First-principles data

hexagonal AlTa [P-6m2] / r2SCAN meta-GGA / volume 17 Å³ per atom
monoclinic AlScGaInO6 [Cm], under biaxial strain of -1.2% in the (001) plane / DFT (PBEsol) / lattice constant a 12.69 Å / lattice constant b 3.131 Å / lattice constant c 5.974 Å / density 5.036 g/cm³ / mean distance to the nearest neighbour 1.863 Å / shortest distance from O to its first shell of neighbours 1.779 Å
rock-salt InN [Fm-3m] / SCAN / volume 13 Å³ per atom [expt.: InN (P63mc): volume = 15.39 Å³/atom (diffraction)]
zinc-blende gallium monoarsenide, uniaxially strained by -1.5% along [111] / DFT (PBE) / volume 24 Å³ per atom [expt.: unstrained GaAs (F-43m): volume = 22.59 Å³/atom (diffraction)]
rhombohedral Ti3Cu2TeP6O24 [R3], under biaxial strain of +1.5% in the (0001) plane / PET-MAD-S 1.6+D3(BJ) (machine-learned potential) / energy relative to the unstrained cell 3.100 meV/atom / mean in-plane stress, positive in tension 2.677 GPa
monoclinic Al2ScN3 [Cm] / DFT (PBEsol) / volume 11 Å³ per atom
tetragonal BiSr2 [I4/mmm] / PBE+D4 / volume 39 Å³ per atom [expt.: volume = 36.98 Å³/atom (diffraction)]
tetragonal Al2YLaO6 [I-42m], uniaxially strained by +1.6% along [100] / DFT (PBE) / volume 11 Å³ per atom
rhombohedral MnCdSeTe [R3m], +2% strain along the [0001] axis, no transverse cell relaxation / DFT (PBEsol) (remark: not the ground state; doubtful) / mean electron effective mass 0.05 electron masses
SrPbF4 [R-3m], -2% biaxial strain in the (0001) plane / HSE06@PBE / computed smallest direct gap 6.311 eV
orthorhombic IrCoGeSi [Pmm2] / MS2 / density of states within about 0.2 eV of the Fermi level 0.408 states/eV per atom / mean Fermi velocity 4.172 10⁵ m/s / largest spin moment on one atom 0.808 μB
orthorhombic Zr5SrBa4O15 [Cmmm], under biaxial strain of +1.5% in the (001) plane / DFT (PBE) (remark: doubtful) / hole mass (harmonic mean over directions) 1.357 m_e